DFT results

crystal; space group; case; method; remark; result; observed
monoclinic ZrIr2SSe5; Cm; at 1.5 GPa; r²SCAN+rVV10; -; electronic density of states near the Fermi level (within about 0.2 eV) 0.470 states/eV per atom; -
monoclinic Sb2SO6; C2/c; -1.5% biaxial strain in the (010) plane; DFT-r2SCAN; -; "lowest zone-center optical phonon frequency (negative if imaginary) 48.76 1/cm; average high-frequency dielectric constant 3.955; long-wavelength refractive index n_∞ averaged over polarisation directions 1.989"; -
cubic NaCaHgSb; F-43m; -; DFT-PBEsol; -; average volume per atom 26.1 Å³/atom; -
Cd3ZnSe3Te; Pm; -0.8% biaxial strain in the (010) plane; DFT-PBEsol; -; calculated bandgap 0.67 eV; -
F; P63/m; at 2 GPa; HSE06+D3; doubtful: the pseudopotential, basis or grid may have caused an error; average volume per atom 14.2 Å³/atom; -
triclinic CdHg5S2Se4; P1; -; Stillinger-Weber (force field); -; average volume per atom 27.0 Å³/atom; -
orthorhombic IrPt; Pmma; on the lattice of CoPt; MACE-MPA-0 (machine-learned potential); without LO-TO splitting; highest phonon wavenumber at q = 0 (without LO–TO splitting) 264 1/cm; -
orthorhombic CaSO4; Pmn21; -; PET-OMAD-S (machine-learned potential); -; average volume per atom 12.7 Å³/atom; CaSO4 (Cmcm): volume = 12.73 Å³/atom (diffraction)
monoclinic NaC2O2; C2/m; -; DD-RSH-CAM; -; calculated bandgap 5.37 eV; -
rhombohedral Li2NbBiO6; R-3; -; SevenNet-0 (machine-learned potential); -; E_f -1.83 eV atom⁻¹; -
Tl3In2Cl2Br3; Cm; -1.2% biaxial strain in the (001) plane; DFT-HSE06; -; calculated bandgap 2.42 eV; -
tetragonal H; I4/mmm; at 2 GPa; DFT (LDA); without LO-TO splitting; highest phonon wavenumber at q = 0 (without LO–TO splitting) 4070 1/cm; H2 (P63/mmc) at ambient pressure: highest zone-centre phonon = 4150 cm⁻¹ (coherent Raman spectroscopy of the Q1(0) vibron)
orthorhombic ScHf2N; Cmmm; -; DFT-PBEsol; -; bulk modulus K 123 GPa; -
Ge13C; I-4m2; +1% biaxial strain in the (001) plane; HISS; doubtful; calculated bandgap 0.37 eV; -
Rb2LiMoF6; Fm-3m; -; DFT-r2SCAN; -; largest atomic spin magnetic moment 1.973 Bohr magnetons; -
tetragonal AlGa2PAs2; I-4m2; +3% uniaxial strain along [100], other dimensions held; DFT-r2SCAN; -; "lowest zone-center optical phonon frequency (negative if imaginary) 88.98 1/cm; average high-frequency dielectric constant 9.900; long-wavelength refractive index n_∞ averaged over polarisation directions 3.147"; -
cubic Ni3Ga; Pm-3m; -; DFT-HSE06; doubtful; highest Γ-point phonon frequency of the simulation cell 289.4 1/cm; -
tetragonal BaLaCa2Pt; P4/mmm; -; DFT-HSE06; doubtful: it includes the strain energy of another functional's geometry; E_f -0.49 eV atom⁻¹; -
orthorhombic Ba2Cd2Au4LiZn; C222; -; r²SCAN+SOC; -; average volume per atom 24.5 Å³/atom; -
B11 AgTi; -; -; DFT-PBEsol; -; room-temperature resistivity 11.7 uOhm cm; -
tetragonal Ba4Ca2HfO8; I4/mmm; -; HSE06+BSE; -; refractive index at 589 nm including excitonic effects 2.032; -
hexagonal LaIrZn; P-6m2; -; DFT-PBEsol; -; "electronic density of states near the Fermi level (within about 0.2 eV) 0.472 states/eV per atom; c11 145.0 GPa; c12 149.2 GPa; c13 67.41 GPa; c33 110.7 GPa; c44 28.45 GPa"; -
rhombohedral In2Ga2P3Sb; R3m; -; DFT (LDA); doubtful: it includes the strain energy of another functional's geometry; E_f -0.19 eV atom⁻¹; -
trigonal AlBP2; P3m1; +1.5% uniaxial strain along [1-100]; AM05; -; calculated bandgap 0.42 eV; -
tetragonal MgYZn2Al; I-4m2; -; DFT-HSE06; -; calculated bandgap 0.00 eV; -
rhombohedral GaSb3STe5; R3m; at 4 GPa; r²SCAN+rVV10; -; relative volume variation -8.486 %; -
orthorhombic Pb2TiSe2S2; Fmm2; -; PET-OMat-S (machine-learned potential); -; "Voigt–Reuss–Hill shear modulus 10.44 GPa; Hill-averaged Young's modulus 27.43 GPa; ν_VRH 0.314; polycrystalline longitudinal sound velocity 2.725 km/s; shear sound speed (polycrystalline) 1.421 km/s; Debye temperature derived from elastic moduli 150.0 K"; -
tetragonal Cs3Ag2Cl2Br3; I4/mmm; +2% uniaxial strain along [110]; DFT-HSE06; -; calculated bandgap 3.52 eV; -
cubic Y3Mg; Pm-3m; on the lattice of Y3Al; DFT-HSE06; -; calculated bandgap 0.00 eV; -
rhombohedral MgSrPdAg; R3m; -; TM; doubtful: it includes the strain energy of another functional's geometry; E_f -0.31 eV atom⁻¹; -
monoclinic NaAgF2; P21/m; +1% uniaxial strain along [100]; LMBJ; -; calculated bandgap 3.66 eV; -
orthorhombic PbZnSnTe3; Imm2; -; DFT-PBEsol; -; electronic density of states near the Fermi level (within about 0.2 eV) 0.213 states/eV per atom; -